First-principles data

crystal, symmetry, system, functional, remark, result, experiment
Fe6SiB2, "P-62m, no. 189", -, r2SCAN, -, enthalpy of formation -0.10 eV/atom, -
TaWO5, "C2/c, no. 15", -, "HSE06, on the structure from r2SCAN+U, of the electrons alone, at long wavelengths", -, optical anisotropy Δn 0.331; index of refraction 2.345, -
layered lithium niobite, -, -, r2SCAN, -, enthalpy of formation -2.61 eV/atom, -
MnNi2In4, P4/mmm, (100) surface, r2SCAN, -, γ_surf 1.02 J m⁻², -
CdSbS2Cl, "Pnma, no. 62", -, "a photodiode's simulation (drift-diffusion, with HSE06's gap and carriers and r2SCAN+rVV10's spectrum)", -, efficiency-bandwidth product 0.00 GHz, -
Sc2GeSe, "P4/mmm, no. 123", -, r2SCAN+rVV10, -, crystallographic density Dx 4.90 g cm⁻³; decomposition energy ΔEd (compound minus competing phases) 20 meV atom⁻¹; cohesive energy Ec 5.22 eV/atom; DOS at EF 0.23 per eV per atom, -
Ba2YIrO6, "Fm-3m, no. 225", -, r2SCAN, -, elastic shear modulus 78 GPa; Young's modulus (Y) 199 GPa, -
LiTiO2, "I4_1/amd, no. 141", -, r2SCAN, -, theoretical Eg 0.00 eV, -
Ba2SiTe4, "P2_1/m, no. 11", -, r2SCAN+rVV10, -, enthalpy of formation -1.28 eV/atom, -
Nd2SnTe, "I4_1/amd, no. 141", temperature: 300, "Boltzmann equation in PET-OMat, on a structure that the potential relaxed and DFT didn't", -, "mean relative phonon linewidth at room temperature (BTE, machine-learning potential) 0.53 %; fractional contribution of the wave-like channel to κph at room temperature from the BTE using a machine-learning potential (MLP) 2.17 %; relative contribution of four-phonon processes to the scattering of heat-carrying modes at room temperature, from the Boltzmann transport equation with a machine-learned potential 12.9 %; thermal-conductivity-weighted median phonon mean free path at room temperature from the BTE with a machine-learning interatomic potential 46.0 nm", -
CaCu4P2, P42/mnm, -, r2SCAN, -, mean atomic volume 14.2 Å³/atom, -
InGeTe, R-3m, -, HSE06, -, theoretical Eg 0.00 eV, -
Ruddlesden-Popper Ba2ZrO4, -, -, r2SCAN's bands fitted to HSE06's (with spin-orbit coupling), -, bandgap of the input band structure (HSE06 with SOC) 4.60 eV, -
NbW3Mo2, "Imma, no. 74", (013) face, r2SCAN, -, WF 4.07 eV, -
zinc pyroarsenate, "C2/m, no. 12", -, r2SCAN, -, mean atomic volume 11.9 Å³/atom, "Zn2As2O7 (C2/c): volume 12.13 Å³/atom (240 K, diffraction)"
Sr3UN4, "Fmm2, no. 42", -, r2SCAN, -, largest principal value of the r2SCAN BTE lattice thermal conductivity tensor at room temperature 6.51 W/mK, -
Fe8O9, "P-1, no. 2", -, Boltzmann equation in r2SCAN+U, without scattering by spins, r2SCAN+U Boltzmann-transport phonon thermal conductivity anisotropy factor (highest/lowest direction) at room temperature 1.17; lattice thermal conductivity along the least conductive direction at room temperature (r2SCAN+U) 3.77 W/mK; orientation-averaged phonon thermal conductivity at room temperature from r²SCAN+U Boltzmann transport calculations 4.10 W/mK, -
ZrFeAl, Amm2, -, r2SCAN, -, elastic shear modulus 79 GPa; Young's modulus (Y) 195 GPa, -
Ca3Mg2Ni13, "R-3m, no. 166", -, r2SCAN+rVV10, -, site magnetic moment (max.) 0.55 μB; magnetization 0.22 T; unsigned degree of spin polarisation at EF 39 %; FM stabilisation energy against the most favourable competing order 12 meV per magnetic atom, -
NbV3O8, "Cm, no. 8", -, r2SCAN+U, -, "r2SCAN+U BTE phonon MFP at 50% thermal conductivity accumulation at room temperature 36.2 nm; 4-phonon to total scattering rate ratio τ_4ph⁻¹/τ_tot⁻¹ for heat-carrying modes (phonon BTE, r2SCAN+U, 300 K) 7.0 %", -
Zr2InC MAX phase, P63/mmc, -, isotropic Eliashberg theory in r2SCAN, -, "superconducting critical temperature Tc (isotropic Migdal–Eliashberg, r2SCAN, with any spin–orbit coupling correction) 0.0 K", -
MgSiAsP, I212121, -, r2SCAN+rVV10, -, total magnetic moment per atom 0.00 μB/atom, -
Cr4GeS8, "F-43m, no. 216", -, r2SCAN, -, site magnetic moment (max.) 2.57 μB; magnetization 0.00 T; FM stabilisation energy against the most favourable competing order -17 meV per magnetic atom, -
chalcopyrite lithium gallium ditelluride, -, "temperature: 300, grain: 20, mass of: Li, mass: 107.9", "Boltzmann equation in r2SCAN+rVV10, with Li's mass set to 107.9", -, "directionally averaged κL at room temperature from the r2SCAN phonon BTE with one element's mass altered 2.67 W/mK; lattice thermal conductivity along the most conductive direction at room temperature (BTE, r2SCAN, atomic mass of one element changed) 3.01 W/mK; smallest principal component of the lattice thermal conductivity tensor at room temperature from the Boltzmann transport equation with r²SCAN and a modified mass for one element 2.50 W/mK; lattice thermal conductivity anisotropy κ_max/κ_min at room temperature with one element's mass changed (BTE, r2SCAN) 1.21; κ_lat (avg., isotopically pure, 300 K, r2SCAN-BTE, mass of one element modified) 2.73 W/mK; r²SCAN BTE mode-averaged phonon linewidth normalized by frequency at room temperature with mass substitution on one element 1.55 %", -
Li8Cd3, "R-3m, no. 166", -, r2SCAN, -, phonon-limited electrical resistivity at room temperature in the lowest-resistivity direction 19.60 uOhm cm, -
BiAsS3, "P2_1/c, no. 14", -, "HSE06, with r2SCAN's spin-orbit correction", -, theoretical band gap energy Eg of the photodiode material 1.58 eV, -
Ba3Sc4O9, "R-3m, no. 166", -, r2SCAN0, -, total magnetic moment per atom 0.00 μB/atom, -
Na2CuAs, "Cmcm, no. 63", -, HSE06, -, theoretical Eg 1.28 eV, -
AcIr2Al5, "Immm, no. 71", -, "the bands' velocities (r2SCAN, with PBEsol's spin-orbit correction)", -, intraband plasma energy at the r2SCAN level 4.32 eV, -
Ca2MgPd2, "Immm, no. 71", (112) face, PBEsol, -, γ_surf 0.87 J m⁻², -
Zr2CAs, "P6_3/mmc, no. 194", -, r2SCAN, -, K0 170 GPa, -
CdAlSbTe, "R3m, no. 160", -, Boltzmann equation in r2SCAN+rVV10, -, "ratio of coherence conductivity κc to total lattice thermal conductivity κL at room temperature (BTE with the r2SCAN functional) 0.49 %; r2SCAN Boltzmann-transport lattice thermal conductivity anisotropy (highest/lowest direction) at room temperature 1.38; minimum over directions of the lattice thermal conductivity κl at room temperature from r2SCAN Boltzmann transport 6.57 W/mK; mean ratio of phonon line width to phonon frequency at room temperature (DFT-BTE, r2SCAN) 0.99 %; Tr(κL)/3 at room temperature from DFT (r2SCAN) and the Boltzmann transport equation 8.25 W/mK", -